DFT results

Task: estimate the PBEsol result for Ag1 Al1 [R-3m, no. 166].
Answer: resistivity at 300 K 7 μΩ cm

Experimentally, Hf (hcp, P63/mmc) at ambient pressure has a resistivity of 33.1 μΩ cm (293 K).
Q: What does r²SCAN give for hcp Hf [P63/mmc] (at 1 GPa)?
A: The resistivity at 300 K is 27 μΩ cm.

Q: What does PBEsol give for Nb2 Ta1 [Fd-3m, no. 227] (on the lattice of TaV2)?
A: The resistivity at 300 K is 13 μΩ cm.

Task: estimate the r²SCAN result for ordered Zr0.5Ti0.5N [R3m, no. 160].
Answer: resistivity at 300 K 34 μΩ cm

In the lab, C1 Nb2 (hcp, P63/mmc) shows a resistivity of 65 μΩ cm (298 K).
Q: What does r²SCAN give for C1 Nb2 [P-3m1, no. 164]?
A: The resistivity at 300 K is 23 μΩ cm.

Experimentally, IrO2 (P42/mnm) at ambient pressure has a resistivity of 50 μΩ cm (300 K).
Task: estimate the PBEsol result for IrO2 [P42/mnm] (at 4.5 GPa).
Answer: resistivity at 300 K 8 μΩ cm

Task: estimate the PBEsol result for B2 RuGa [Pm-3m] (at 6 GPa).
Answer: resistivity at 300 K 10 μΩ cm

When unstrained Ni3Sn2S2 (R-3m) is measured, the resistivity is 40 μΩ cm (polycrystal, 98% dense, 300 K, Linseis LSR3-800).
Task: estimate the PBEsol result for shandite-type Ni3Sn2S2 (+1.2% uniaxial strain along [0001]).
Answer: resistivity at 300 K 46 μΩ cm

Task: estimate the r²SCAN result for B1 C1 Nb1 V1 [P3m1, no. 156].
Answer: resistivity at 300 K 14 μΩ cm

Task: estimate the PBEsol result for ordered Hf0.5Zr0.5N [P4/nmm, no. 129].
Answer: resistivity at 300 K 12 μΩ cm

When Pt2Si (I4/mmm) is measured, the resistivity is 35.2 μΩ cm (film, 295 K, four-point probe).
Task: estimate the PBEsol result for tetragonal Pt2Si (at 6 GPa).
Answer: resistivity at 300 K 4 μΩ cm

Task: estimate the PBEsol result for Hf3 Mo1 N4 [P-6m2, no. 187] (on the lattice of Nb3MoN4).
Answer: resistivity at 300 K 64 μΩ cm